GGA-PBEsol predicts that Cr₆AlSi in P4/mmm (remark: doubtful) has a net moment of 0.54 μB per atom. AM05 gives WFe2Ni in P4/mmm (at 2.5 GPa) a net moment of 0.44 μB per atom. rMS-RPBEl gives ZrIrPtNi in Pmmm a net moment of 0.14 μB per atom. GGA-PBEsol predicts that Ni₅Cu in P4/mmm (at the lattice parameters of Ni₅Ag) has a net moment of 0.49 μB per atom. GGA-PBEsol predicts that Rb₂MnI₄ in I4/mmm has a net moment of 0.00 μB per atom. HSE06 gives Hf2VS3Se3 in P3m1 (on the lattice of Hf2SnS3Se3) a net moment of 0.11 μB per atom. HISS predicts that paramontroseite VO₂ in Pnma (+2% biaxial (001) strain at constant perpendicular cell length) has a net moment of 0.33 μB per atom. r²SCAN gives Ag2CdVTe4 in I-42m (-1.5% uniaxial strain along [001], other dimensions held) a net moment of 0.13 μB per atom. GGA-PBEsol gives NbCo₂Ti in Fm-3m a net moment of 0.63 μB per atom. r2SCAN+rVV10 gives antiperovskite Mn₃PtN in Pm-3m (at the lattice parameters of Mn₃CuN) a net moment of 2.17 μB per atom. GGA-PBEsol gives DyYTi₄Co₄ in Cmmm a net moment of 0.49 μB per atom. r²SCAN gives Cr₅Pb in Cmmm (at the lattice parameters of V₅Pb) (remark: doubtful) a net moment of 0.54 μB per atom. LDA gives Zr₂VS₂Se₄ in P3m1 a net moment of 0.12 μB per atom. AM05+SOC predicts that CeCuGe in P6₃/mmc (+1.6% biaxial (0001) strain at constant perpendicular cell length) has a net moment of 0.29 μB per atom. When unstrained CeCuGe (P63/mmc) is measured, the saturation moment per atom is 0.4 μB (powder, 4.2 K, magnetization to 35 T extrapolated to zero field). GGA-PBEsol predicts that CrAu₄ in C2/m ((001) in-plane biaxial strain of +1.5%) has a net moment of 0.00 μB per atom. HSEsol predicts that BaMnWO6 in P312 (+2% uniaxial strain along [11-20]) has a net moment of 0.33 μB per atom. rVV10 gives VMo2S5Se in P3m1 a net moment of 0.09 μB per atom. HSE06+D3(BJ) predicts that CaMnAs in P4/nmm (at the lattice parameters of BaMnAs) (remark: doubtful: it relaxed to a cell whose proportions differ from the given one's by over 8%) has a net moment of 1.35 μB per atom. optB88-vdW+SOC gives MnSn in P6/mmm a net moment of 1.11 μB per atom. r2SCAN50 predicts that MgMn₂Hg₂Te₅ in Imm2 (at the lattice parameters of MgCd₂Hg₂Te₅) has a net moment of 1.00 μB per atom. LDA predicts that TiMn₂Ga in Fm-3m has a net moment of 0.72 μB per atom. r2SCANh predicts that InFeCl₆ in P-1 has a net moment of 0.00 μB per atom. rev-vdW-DF2 predicts that BaFeSO in P21/m has a net moment of 0.00 μB per atom. BEEF-vdW predicts that Mn2ReFeB4 in Pm has a net moment of 0.74 μB per atom.